With PBEsol, we obtain for L10 platinum manganese (remark: not the ground state) a mean atomic volume of 14.4 Å3/atom. As measured, it has a volume of 13.79 Å³/atom (diffraction).
Calculations on trigonal Ga$_{4}$PAsSb$_{2}$ (P3m1) with PBE yield a mean atomic volume of 26.2 Å3/atom.
With SevenNet-l3i5 (machine-learned potential), we obtain for ScN (P63mc) (on the lattice of GaN) a stiffness matrix element C11 of 461.0 GPa, a stiffness matrix element C12 of 382.2 GPa, a stiffness matrix element C13 of 373.2 GPa, a stiffness matrix element C33 of 235.6 GPa and a stiffness matrix element C44 of 34.82 GPa.
With PBEsol, we obtain for Si (C2/m) (+2.4% uniaxial strain along [100]) a lattice parameter a of 14.13 Å, a b of 3.833 Å, a c-axis lattice parameter of 6.284 Å, a volumetric mass density of 2.209 g cm⁻³, a mean nearest-neighbour (NN) spacing of 2.341 Å and a shortest Si–neighbor distance in the first coordination shell of 2.312 Å. Measurements on unstrained Si (α) find a density of 2.33 g/cm³ (298 K).
With CHGNet 0.3.0 (machine-learned potential), we obtain for rhombohedral potassium niobium oxide (-2% uniaxial strain along [11-20]) a strain energy of 1.578 meV atom⁻¹ and a longitudinal stress in uniaxial tension (+) or compression (−) of -0.899 GPa.
With SCAN, we obtain for monoclinic Ti$_{2}$Ta$_{3}$C$_{5}$ (C2/m) a N(E) within ~0.2 eV of E$_{F}$ of 0.285 states/eV per atom.
Calculations on rhombohedral AlScLa$_{2}$O$_{6}$ (R-3) (-0.8% biaxial strain in the (0001) plane) with PBEsol yield a mean atomic volume of 11.8 Å3/atom.
Calculations on tetragonal GaIn$_{3}$Se$_{4}$ (I-42m) with r2SCAN yield a lowest Γ-point phonon frequency excluding acoustic modes (imaginary reported as negative) of -41.40 1/cm.
Calculations on Mn6Pt5Co (Pmmm) with PET-OMat-S (machine-learned potential) yield a Hill-averaged shear modulus G$_{H}$ of 51.21 GPa and an E$_{Hill}$ of 135.4 GPa.
With PBE, we obtain for rhombohedral Ti$_{8}$C$_{5}$ (R-3m) (-1.5% uniaxial strain along [0001]) a calculated energy band gap of 0.00 eV.
With PET-OMat-S (machine-learned potential), we obtain for hexagonal MoVN$_{2}$ (P6$_{3}$/mmc) an E$_{form}$ of -0.86 eV per atom.
With MACE-MPA-0+D3(BJ) (machine-learned potential), we obtain for monoclinic InSc$_{5}$N$_{6}$ (C2/m) (-0.8% biaxial strain in the (001) plane) a strain energy of 2.116 meV atom⁻¹ and a ⟨σ$_{∥}$⟩ (tension positive) of -3.785 GPa.
Calculations on Na5Cl3I2 (C2/m) (-1% biaxial strain in the (001) plane) with PBE (remark: doubtful) yield a directionally averaged hole effective mass (harmonic mean) of 1.091 m0.
With LDA, we obtain for antiperovskite Ca$_{3}$NSb (on the lattice of Ca3NBi) a bulk modulus of 62 GPa.
With PET-MAD-S 1.6 (machine-learned potential), we obtain for SbGaPAs (Pmm2) (remark: without LO-TO splitting) an ω$_{max}$(Γ) of 279 1/cm.
Calculations on tetragonal TaK$_{3}$O$_{8}$ (I-42m) (-0.75% biaxial strain in the (001) plane) with r²SCAN+D3(BJ)-ATM (remark: doubtful) yield a directionally averaged hole effective mass (harmonic mean) of 3.699 m0.
With TPSS, we obtain for WMo2Si6 (C222) (-2.4% uniaxial strain along [001]) a strain energy of 9.953 meV atom⁻¹ and a longitudinal stress in uniaxial tension (+) or compression (−) of -10.09 GPa.
With SevenNet-0 (machine-learned potential), we obtain for Ba3Ti2SnO9 (Cmmm) (remark: without LO-TO splitting) an ω$_{max}$(Γ) of 678 1/cm.
Calculations on trigonal Cu$_{5}$Mo$_{2}$Ti$_{3}$ (P3m1) (at 10 GPa) with r2SCAN yield a mean atomic volume of 13.3 Å3/atom.
With PBEsol, we obtain for tetragonal ZnCu$_{2}$Ni (P4/mmm) (at 1.5 GPa) a lattice parameter a of 3.532 Å, a c-axis lattice parameter of 3.635 Å, a volumetric mass density of 9.196 g cm⁻³, a mean nearest-neighbour (NN) spacing of 2.498 Å, a shortest Zn–neighbor distance in the first coordination shell of 2.498 Å and a maximum first-shell bond length around zinc of 2.534 Å. As measured, ZnCu2Ni (P4/mmm) at ambient pressure has a = 3.635, c = 3.635 Å.
With PBEsol, we obtain for cubic potassium tantalum oxide (Pm-3m) an electron effective mass of 0.38 m0. In experiments on it, the electron mass is 0.8 m_e (perovskite, density-of-states, Seebeck coefficient).
Calculations on monoclinic PtCoFe (C2/m) (+3% biaxial strain in the (100) plane, other dimensions held) with rSCAN yield a magnetic moment per atom of 1.75 μB/atom.
Calculations on orthorhombic Pt$_{2}$GeSi (Pmc2$_{1}$) with PBE yield an E$_{form}$ of -0.54 eV per atom.
Calculations on α-HAlO$_{2}$ with rSCAN yield a calculated min. direct gap of 6.726 eV.
Calculations on orthorhombic Al$_{4}$NiRhRuCu (Pmm2) (+0.75% shear strain between [100] and [010]) with r2SCAN yield a mean nearest-neighbour (NN) spacing of 2.528 Å, a shortest Cu–neighbor distance in the first coordination shell of 2.545 Å and a maximum first-shell bond length around copper of 2.990 Å.
Calculations on tetragonal SnPb$_{4}$Se$_{5}$ (I4/mmm) (+0.8% biaxial strain in the (001) plane) with SevenNet-0 (machine-learned potential) yield a strain energy of 1.237 meV atom⁻¹ and a ⟨σ$_{∥}$⟩ (tension positive) of 0.811 GPa.
With MACE-MPA-0 (machine-learned potential), we obtain for orthorhombic Sn$_{2}$PbBaO$_{6}$ (Amm2) a lowest Γ-point phonon frequency excluding acoustic modes (imaginary reported as negative) of 35.17 1/cm.
Calculations on LiCdAuSn (F-43m) with r²SCAN+D3(BJ) yield a N(E) within ~0.2 eV of E$_{F}$ of 0.216 states/eV per atom.
Calculations on WBiI (P-6m2) (at 1 GPa) with revPBE yield a N(E) within ~0.2 eV of E$_{F}$ of 0.930 states/eV per atom.
With LDA, we obtain for Ti3P2Te3 (P-62m) (remark: doubtful) a N(E) within ~0.2 eV of E$_{F}$ of 0.523 states/eV per atom.
Calculations on Ba2PbSnH8 (P4mm) with PBE+D3(BJ) yield a mean atomic volume of 15.6 Å3/atom.
Calculations on tetragonal YSc$_{2}$N$_{3}$ (I4/mmm) (+1.6% biaxial strain in the (001) plane) with PET-OMat-S (machine-learned potential) yield a mean atomic volume of 13.0 Å3/atom.